[HSE06@PBE] monoclinic hafnia (001) (P21/c), 5.2 Å thick layer: theoretical band gap = 6.16 eV; vs experiment: bulk HfO2 (monoclinic, P21/c): band gap = 5.7 eV
[DFT-LDA] full-Heusler Co2MnSi: theoretical band gap = 0.00 eV; vs experiment: band gap = 0 eV (full-Heusler, metallic, no gap)
[DFT-LDA] Mo2Te3S (Cm): theoretical band gap = 0.58 eV
[DFT (PBE)] AlMo (Cmmm), (010) surface, 8.7 Å film: theoretical band gap = 0.00 eV
[r2SCAN meta-GGA] Cd4Zn4Se3Te5 (Pm): theoretical band gap = 1.04 eV
[AM05] lithium metaplumbate (Li2PbO3) (C2/c): theoretical band gap = 1.20 eV
[HSE06@PBE] CdZn4MgO6 (C2): theoretical band gap = 2.44 eV
[DFT (PBE)] TiRbCsF6 (11-20) (P3m1), 6.0 Å thick layer: theoretical band gap = 5.02 eV
[HSE06@PBE] SiSn (F-43m): theoretical band gap = 0.96 eV
[PBE0] AlInSc2N4 (11-20) (R-3m), 4.7 Å thick layer: theoretical band gap = 1.91 eV
[PBE0@PBE] ZnHgF4 (Cmmm): theoretical band gap = 4.29 eV
[rSCAN] HgCdTe2 (11-20) (P3m1), 11.5 Å thick layer: theoretical band gap = 1.21 eV
[HSE06 hybrid DFT] ZnMg5O6 (010) (Cmmm), 19.0 Å thick layer: theoretical band gap = 3.95 eV
[DFT (PBE)] iron monoaluminide (FeAl) (Pm-3m): theoretical band gap = 0.00 eV; vs experiment: band gap = 0 eV (metallic, no gap)
[r2SCAN meta-GGA] zinc-blende GaP (F-43m), (110) surface, 7.8 Å film: theoretical band gap = 1.58 eV; vs experiment: GaP (F-43m): band gap = 2.25 eV (p-type)
[DFT (PBE)] Zn2SrSb2 (11-20) (P-3m1), 4.6 Å thick layer: theoretical band gap = 1.25 eV; vs experiment: bulk Zn2SrSb2 (P-3m1): band gap = 0.27 eV (polycrystal, thermal gap from the Seebeck maximum)